DFT results

Q: What does PET-OMAD-S (machine-learned potential) give for SrIn in Pm-3m?
A: The volume is 31.9 Å³ per atom.

Q: What does DFT (r2SCAN) give for Hf₅Sb in Cmmm, no. 65 (at 0.5 GPa)?
A: The volume is 21.7 Å³ per atom.

Task: estimate the DFT (r2SCAN) result for Cs₂NaMnClF₅ in I4mm, no. 107.
Answer: volume 19.4 Å³ per atom

Experimentally, NbS (P63/mmc) has a volume of 15.42 Å³/atom (diffraction).
Task: estimate the HSE12s result for NiAs-type NbS in P63/mmc.
Answer: volume 15.2 Å³ per atom

Q: What does DFT (r2SCAN) give for Mo₄N₃ in I4/mmm, no. 139?
A: The volume is 11.0 Å³ per atom.

Task: estimate the r²SCAN+SOC result for Sc₄AuAg₂Cd in R3̄m, no. 166.
Answer: volume 20.2 Å³ per atom

Q: What does hybrid DFT (HSE06) give for Ir₂In₅ in C2/c, no. 15?
A: The volume is 20.5 Å³ per atom.

Q: What does DFT (PBEsol) give for Ca₂Au₂GaSn₃ in Cm, no. 8 (at 0.5 GPa)?
A: The volume is 22.6 Å³ per atom.

Q: What does PET-OMat-S (machine-learned potential) give for Cu₂CdGeS₃Se in Cm, no. 8?
A: The volume is 21.1 Å³ per atom.

Task: estimate the DFT (PBEsol) result for CdZn₂BiSb in P3̄m1, no. 164 (-1% biaxial strain in the (0001) plane).
Answer: volume 23.9 Å³ per atom

Q: What does MACE-MPA-0 (machine-learned potential) give for HfNbF₆ in P4/mmm, no. 123 (P4/mmm order with 33% unlike pairs)?
A: The volume is 18.6 Å³ per atom.

Task: estimate the optPBE-vdW result for Nb₂Ni in Fmmm, no. 69 (Fmmm order).
Answer: volume 15.7 Å³ per atom

Q: What does r²SCAN+D3(BJ) give for NbW₃S₄Se₄ in P6̄m2, no. 187 (-1% biaxial strain in the (0001) plane)?
A: The volume is 19.2 Å³ per atom.

Task: estimate the MACE-MPA-0 (machine-learned potential) result for Sc₄PtCdAlGa in R3m, no. 160.
Answer: volume 19.7 Å³ per atom

Q: What does hybrid DFT (HSE06) give for Fe6C3N2 in R-3m?
A: The volume is 8.8 Å³ per atom.

Task: estimate the DFT (PBEsol) result for Ag7Ni2 in I4/mmm.
Answer: volume 15.2 Å³ per atom

Q: What does HSE12 give for MnCo₂In in Fm3̄m, no. 225 (remark: doubtful)?
A: The volume is 15.8 Å³ per atom.

In experiments on C34H28N4 (C2/m), the volume is 10.25 Å³/atom (296 K, diffraction).
Task: estimate the r²SCAN+D3(BJ)-ATM result for C₃₄H₂₈N₄ in C2/m, no. 12.
Answer: volume 9.8 Å³ per atom

Q: What does DFT (PBEsol) give for Ti3HfO in Pm-3m?
A: The volume is 14.6 Å³ per atom.

Task: estimate the SCAN result for CsCrTe₂ in R3m, no. 160 (at 1 GPa).
Answer: volume 31.6 Å³ per atom

Task: estimate the vdW-DF3-opt1 result for Rh₅RuAl₆ in Cmmm, no. 65.
Answer: volume 13.2 Å³ per atom

Task: estimate the GFN1-xTB (tight binding) result for ordered Si₀.₃Ge₀.₇ in I4̄m2, no. 119 (+1.6% uniaxial strain along [100]).
Answer: volume 23.7 Å³ per atom

Q: What does DFT (PBEsol) give for Ni₂Co₂PtAl₅ in C2/m, no. 12?
A: The volume is 12.1 Å³ per atom.

Task: estimate the hybrid DFT (HSE06) result for ScPb2TaO6 in I4/m (at 6 GPa).
Answer: volume 12.9 Å³ per atom

Task: estimate the DFT (PBEsol) result for MgNiGaO4 in Imma (+0.5% biaxial strain in the (100) plane).
Answer: volume 9.9 Å³ per atom

Task: estimate the DFT (PBEsol) result for Sn3Si6C in Imm2 (-0.5% biaxial strain in the (001) plane).
Answer: volume 21.4 Å³ per atom

Experiment gives Ca2CuO3 (Immm) at ambient pressure a volume of 12.56 Å³/atom (diffraction).
Q: What does DFT (PBEsol) give for dicalcium cuprate in Immm, no. 71 (at 10 GPa)?
A: The volume is 11.3 Å³ per atom.

Q: What does PET-MAD-S 1.6 (machine-learned potential) give for Cd4Sb2S in I4/mmm?
A: The volume is 27.8 Å³ per atom.

Task: estimate the MACE-MPA-0 (machine-learned potential) result for Sr2LaTaO6 in C2/m (-2% biaxial strain in the (001) plane).
Answer: volume 15.2 Å³ per atom

Q: What does PET-MAD-S 1.6 (machine-learned potential) give for Mg₄CdHgSn₂Se₈ in Pm, no. 6?
A: The volume is 28.2 Å³ per atom.

Task: estimate the HISS result for Rh₂RuAl₄ in R3m, no. 160 (+1% biaxial strain in the (0001) plane).
Answer: volume 14.5 Å³ per atom

Task: estimate the DFT (r2SCAN) result for TaNb4P5 in R-3m (at 6 GPa).
Answer: volume 15.7 Å³ per atom